Simulation summary

hexagonal lanthanum oxysulfide, sheared by +4.5% between the [11-20] and [1-100] axes / HSE06@PBE / calculated min. direct gap: 4.720 eV
ZrHfS3Se (#156), (0001) biaxial strain, ε = +3.6% / GW (G₀W₀@PBE) / calculated min. direct gap: 2.089 eV
SrTiO3 (Imma) / hybrid DFT (HSE06) / calculated min. direct gap: 3.292 eV [experiment: SrTiO3 (perovskite, Pm-3m): smallest direct gap = 3.75 eV (ellipsometry)]
rock-salt lithium bromide, pressure: 5 GPa / DFT (PBEsol) / calculated min. direct gap: 5.677 eV [experiment: LiBr (Fm-3m) at ambient pressure: band gap = 7.6 eV]